First-principles data

Crystal & Symmetry & Case & expt. & Method & Remark & Average volume per atom [Å³/atom] \\
\hline
Al2NP & R3m, No. 160 & external pressure of 10 GPa & - & vdW-DF2 & - & 14.6 \\
PdSi & P4/nmm, No. 129 & - & PdSi (Pnma): volume = 14.65 Å³/atom (diffraction) & LDA & - & 13.8 \\
MgCa2F6 & P-31m & -1.5% uniaxial strain along [0001] & - & PET-OMat-S (machine-learned potential) & - & 13.9 \\
half-Heusler NiZrGe & - & (001)-plane biaxial strain: +1.5% & - & PET-OMat-S (machine-learned potential) & - & 17.3 \\
AlCu2Mo & Cmmm, No. 65 & - & - & MACE-MPA-0 (machine-learned potential) & - & 13.3 \\
Bi3Mg4Cs & P4/mmm, No. 123 & - & - & AM05 & - & 33.7 \\
PtCs2Cl6 & Fm-3m, No. 225 & - & volume = 29.35 Å³/atom (diffraction) & PBEsol & - & 29.5 \\
SnPb2Se2Te & P3m1, No. 156 & - & - & CAM-B3LYP & doubtful: it relaxed to a cell whose proportions differ from the given one's by over 8% & 33.2 \\
InScGaN3 & Imm2, No. 44 & - & - & HSE06 & - & 11.2 \\
MgAgSr2 & Amm2, No. 38 & - & - & BEEF-vdW & - & 36.4 \\
ScGa5InN7 & R3m, No. 160 & - & - & r2SCAN & - & 12.4 \\
Nb2MoIr & Fm-3m & - & - & MS2 & - & 16.3 \\
AuNCO & Cmcm, No. 63 & - & - & rev-vdW-DF2 & - & 15.7 \\
KClF2 & P63/mmc, No. 194 & - & - & PBEsol & - & 22.8 \\
NbNiCo4 & F-43m & - & - & r²SCAN+rVV10 & - & 11.9 \\
Y2AsN & P4/mmm & at 10 GPa & - & r2SCAN & - & 18.5 \\